Simulation summary

Calculations on Hg substituting for Cd (site 2 of 2) in BeCd3S4 (I-42m) (1 in 12) with HSE06 yield a calculated largest gap near EF of 2.553 eV and a calculated gap between the highest occupied and lowest unoccupied levels of 2.553 eV.

Calculations on the intermetallic ZrNiCuAl (110) surface (F-43m, no. 216) (slab thickness = 8.6 Å) with PET-OMat-S (machine-learned potential) yield a surface energy of 1.70 J/m^2.

Calculations on Ca2Ir4InGe3 (calcium iridium indium germanide) (P-4m2, no. 115) with r²SCAN-L yield an electronic density of states near the Fermi level (within about 0.4 eV) of 0.425 states/eV per atom.

Calculations on the neutral Zn vacancy (V_Zn) (site 1 of 7) in ordered Mg0.125Zn0.875S0.625Se0.375 (Cm, no. 8) (32-atom supercell, elemental reference states) with PBEsol (remark: doubtful) yield an E_form of 3.57 eV.

Calculations on neutral interstitial Li (Li_i) in americium trichloride (P63/m, no. 176) (periodic cell with 24 atoms) with PBEsol+SOC yield a total spin magnetic moment of the cell of 34.84 μ_B, a highest spin magnetic moment among all atomic sites of 5.788 μ_B and a maximum magnitude of the site-projected orbital moment of 1.603 μ_B.

Calculations on neutral interstitial H (H_i) in CuTe2Se2 (P-1, no. 2) (30-atom supercell, elemental reference states) with HSE06 (remark: doubtful: it includes the strain energy of another functional's geometry) yield an E_form of 0.19 eV.

With r²SCAN+D3(BJ), we obtain for an I substitutional on Te (I_Te) (site 1 of 3) in zirconium tritelluride (P21/m, no. 11) (on 1 of 24 sublattice sites) an electronic density of states near the Fermi level (within about 0.4 eV) of 0.263 states/eV per atom.

With r²SCAN, we obtain for a Hf substitutional on Zr (Hf_Zr) in ordered Zr0.5Ti0.5MoSi2 (Pmm2, no. 25) (on 1 of 4 sublattice sites) a cell length a of 3.043 angstrom, a length of lattice vector b of 7.841 angstrom, a lattice parameter c of 5.276 angstrom, an average distance from the impurity site to the 12 nearest atoms of 2.889 angstrom and a change in average atomic volume of -0.307 %.

Calculations on the intermetallic PtIn4 (101) surface (P4/nbm, no. 125) (slab thickness = 6.4 Å) with WC (remark: doubtful) yield an electronic density of states near the Fermi level (within about 0.2 eV) of 0.504 states/eV per atom.

With LC-ωPBE, we obtain for SnHgAg2SSe3 (Cm, no. 8) a calculated largest gap near EF of 4.926 eV and a calculated gap between the highest occupied and lowest unoccupied levels of 4.926 eV.

With PBEsol, we obtain for the neutral Ge vacancy (V_Ge) in natisite-type TiNa2GeO5 (36-atom supercell, elemental reference states) an E_form of 11.23 eV.

Calculations on Mg3SnSe4 (magnesium tin selenide) (I-42m, no. 121) with MS0 (remark: doubtful: it includes the strain energy of another functional's geometry) yield a heat of formation of -1.02 eV/atom.

Calculations on KVCl6 (potassium vanadium chloride) (F-43m, no. 216) with PBEsol yield a G_VRH of 2.89 GPa, a modulus of elasticity (Hill average) of 7.84 GPa, a single-crystal elastic constant C11 of 11.21 GPa, a single-crystal elastic constant C12 of 8.04 GPa and a single-crystal elastic constant C44 of 4.31 GPa.

Calculations on MgCu3O4 (Pm-3m) with MACE-MPA-0 (machine-learned potential) yield a G_VRH of 44.12 GPa, a modulus of elasticity (Hill average) of 121.8 GPa, a largest normal-mode wavenumber at the simulation cell's Brillouin-zone center of 426.0 cm-1, an isotropic Poisson ratio (VRH) of 0.381, a longitudinal sound speed in the polycrystalline material of 6.131 km s⁻¹ and an aggregate shear-wave velocity VS of 2.692 km s⁻¹.

Calculations on a Ga substitutional on B (Ga_B) in Mg2Rh5AlB2 (magnesium rhodium aluminum boride) (P4/mbm, no. 127) (on 1 of 8 sublattice sites) with BEEF-vdW yield an electronic density of states near the Fermi level (within about 0.4 eV) of 0.291 states/eV per atom.

Calculations on zinc indium selenide (P3m1, no. 156) with mTASK yield an effective mass of electrons of 0.15 m_0.

With PBEsol+D3(BJ), we obtain for the (101) surface of Ag9Cu (P4/mmm) (8.5 Å film) (remark: doubtful: it includes the strain energy of another functional's geometry) a surface energy of 1.96 J/m^2.

With r²SCAN, we obtain for a neutral As-on-Ga antisite (As_Ga) (site 5 of 5) in ordered Ga2.5Al1.5N3As (P3m1, no. 156) (periodic cell with 48 atoms) an average nearest-neighbor outward relaxation at the defect site of 0.369 angstrom and a largest host-atom relaxation distance of 0.464 angstrom.

Calculations on the (010) facet of Sc2InN3 (scandium indium nitride) (C2/c, no. 15) (slab thickness = 4.8 Å) with PBEsol yield a surface energy of 2.33 J/m^2.

With HSE06+D3, we obtain for an isolated sheet of hafnium pentatelluride (Cm, no. 8) (layer count 2) a calculated smallest direct gap of 0.877 eV. Experimentally, bulk HfTe5 (Cmcm) has a band gap of 0.01 eV (single crystal, 15 K, ARPES).

Calculations on an Ir substitutional on Zn (Ir_Zn) (site 2 of 2) in α-trizinc divanadate (on 1 of 6 sublattice sites) with r²SCAN yield a cell length a of 6.063 angstrom, a length of lattice vector b of 11.54 angstrom, a lattice parameter c of 8.257 angstrom, an average distance from the impurity site to the 6 nearest atoms of 2.042 angstrom and a change in average atomic volume of 0.335 %.

With r²SCAN+SOC, we obtain for Na substituting for Ca in Ca2PtAu (Fm-3m) (1 in 16) (remark: doubtful: it includes the strain energy of another functional's geometry) a substitution energy of 1.18 eV.

Calculations on NaLiMn3Te4 (sodium lithium manganese telluride) (Cm, no. 8) with PET-OMat-S (machine-learned potential) yield a bulk modulus B of 19 GPa.

With LDA, we obtain for the intermetallic TaPd2Cu (110) surface (P4/mmm, no. 123) (slab thickness = 4.0 Å) an electronic density of states near the Fermi level (within about 0.2 eV) of 0.973 states/eV per atom.